compound, symmetry, case, functional, remark, calculated band gap [eV], expt.
Ca3PBr3, Pm-3m, on the lattice of Ca3AsBr3, DD-r2SCANH, -, 3.25, -
MoIr₃Al₂, P4/mmm, -, PBEsol+DMFT, -, 0.00, -
Al₅N₂P₃, Imm2, -, r²SCAN, -, 0.36, -
Sc₂AlN₃, P3̄m1, -, r²SCAN, -, 0.77, -
RbScTe₂, R3̄m, -, DD-PBE0, -, 1.56, -
CdGa₂Se₄ (cadmium gallium selenide), P4̄2m, -, DD-r2SCANH, -, 2.28, "CdGa2Se4 (defect chalcopyrite, I-4): band gap = 2.43 eV (298 K)"
SnS2, P42/nmc, -, PBEsol+D3, -, 0.86, SnS2 (P-3m1): band gap = 2.34 eV (indirect absorption edge at 5-300 K)
Ti₂VC₂Si, P3m1, -, HSE06, -, 0.00, -
orthorhombic copper germanate, -, uniaxial strain ∥ [010]: -1.5%, TPSSh, not the ground state, 1.90, "unstrained CuGeO3 (Pmma): optical gap = 3.5 eV (roughly, at an unstated temperature, from the absorption edge)"
cubic barium stannate, -, -, LDA, -, 0.63, "band gap = 2.95 eV (cubic perovskite, single crystal, optical transmission)"
Ti₄SiCN₂, Pmm2, -, PBEsol, -, 0.00, -
AgInSTe, I2₁2₁2₁, -, HSE06, -, 1.16, -